[r²SCAN] Sn₄Ge₂S₃Te₃ (space group #10), at 3 GPa: lattice constant a = 7.230 Å, lattice constant b = 4.117 Å, lattice constant c = 10.38 Å, density = 5.909 g/cm³, mean distance to the nearest neighbour = 2.808 Å, shortest distance from S to its first shell of neighbours = 2.694 Å
[r²SCAN] D019 V₃Sn, -0.5% biaxial strain in the (0001) plane: lattice constant a = 5.591 Å, lattice constant c = 4.522 Å, density = 7.367 g/cm³, mean distance to the nearest neighbour = 2.591 Å, shortest distance from Sn to its first shell of neighbours = 2.800 Å, longest distance from Sn to its first shell of neighbours = 2.872 Å [observed: unstrained V3Sn (P63/mmc): a = 5.694, c = 4.555 Å (diffraction)]
[r²SCAN+D3(BJ)] Ti₂Ta₂Se₇Te (space group #6), -3% biaxial strain in the (001) plane: lattice constant a = 5.943 Å, lattice constant b = 3.421 Å, lattice constant c = 12.79 Å, density = 7.263 g/cm³, mean distance to the nearest neighbour = 2.560 Å, shortest distance from Ta to its first shell of neighbours = 2.573 Å
[r²SCAN] hexagonal ZrO (space group P-62m): lattice constant a = 5.286 Å, lattice constant c = 3.195 Å, density = 6.910 g/cm³, mean distance to the nearest neighbour = 2.185 Å
[r²SCAN] Sc₃TiC₂ (space group #194), at 6 GPa: lattice constant a = 3.265 Å, lattice constant c = 20.86 Å, density = 3.566 g/cm³, mean distance to the nearest neighbour = 2.386 Å, mean distance from the C site to its 6 nearest neighbours = 2.269 Å
[r²SCAN] MgPd₃ (space group #59), at 6 GPa: lattice constant a = 4.485 Å, lattice constant b = 5.560 Å, lattice constant c = 4.723 Å, density = 9.689 g/cm³, mean distance to the nearest neighbour = 2.728 Å, shortest distance from Pd to its first shell of neighbours = 2.725 Å
[HSE06+D3] CO2 (space group Pa-3): lattice constant a = 5.680 Å, density = 1.595 g/cm³, mean distance to the nearest neighbour = 1.162 Å [observed: a = 5.63 Å (C2 type), density = 1.56 g/cm³ (cubic, 194 K)]
[HSE06+D3] C₁₂H₁₄N₄O₂ (space group #14), at 1.5 GPa: lattice constant a = 8.106 Å, lattice constant b = 8.102 Å, lattice constant c = 9.135 Å, density = 1.577 g/cm³, mean distance to the nearest neighbour = 1.149 Å, shortest distance from C to its first shell of neighbours = 1.077 Å [observed: C12H14N4O2 (P21/c): a = 8.165, b = 8.7 Å (288 K, X-ray diffraction, on the paper's own axes)]
[r²SCAN] LaZrN₂ (space group #166), +1.5% biaxial strain in the (0001) plane: lattice constant a = 3.438 Å, lattice constant c = 17.46 Å, density = 7.194 g/cm³, mean distance to the nearest neighbour = 2.395 Å, shortest distance from La to its first shell of neighbours = 2.619 Å, longest distance from La to its first shell of neighbours = 2.619 Å
[r²SCAN] Rh2NiCuAl4 (space group Amm2): lattice constant a = 4.209 Å, lattice constant b = 5.740 Å, lattice constant c = 8.505 Å, density = 7.047 g/cm³, mean distance to the nearest neighbour = 2.528 Å, shortest distance from Cu to its first shell of neighbours = 2.524 Å
[r²SCAN] CaPbTi2O6 (space group P4mm) (remark: doubtful): lattice constant a = 3.844 Å, lattice constant c = 8.338 Å, mean distance to the nearest neighbour = 1.985 Å
[PBEsol] GaAlPAs (space group #25), at 1.5 GPa: lattice constant a = 3.908 Å, lattice constant b = 3.911 Å, lattice constant c = 5.526 Å, density = 3.983 g/cm³, mean distance to the nearest neighbour = 2.379 Å, shortest distance from Ga to its first shell of neighbours = 2.365 Å
[r²SCAN] CuIn2Bi (space group R3m), at 6 GPa: lattice constant a = 4.265 Å, lattice constant c = 17.25 Å, density = 9.202 g/cm³, mean distance to the nearest neighbour = 2.686 Å, shortest distance from Bi to its first shell of neighbours = 2.784 Å, longest distance from Bi to its first shell of neighbours = 3.109 Å
[r²SCAN] RePd5Sn (space group P4/mmm) (remark: doubtful: the cells may be in different spin or electronic states, so their differences needn't come from the stated change): lattice constant a = 3.889 Å
[HSE06] Ba2TlNbO6 (space group R-3), -0.8% uniaxial strain along [0001]: lattice constant a = 5.958 Å, lattice constant c = 14.38 Å, density = 7.529 g/cm³, mean distance to the nearest neighbour = 2.163 Å, shortest distance from Nb to its first shell of neighbours = 1.978 Å, longest distance from Nb to its first shell of neighbours = 1.978 Å
[PBEsol] BeHg6Te7 (space group R3): lattice constant a = 11.92 Å, lattice constant c = 11.04 Å, density = 7.726 g/cm³, mean distance to the nearest neighbour = 2.679 Å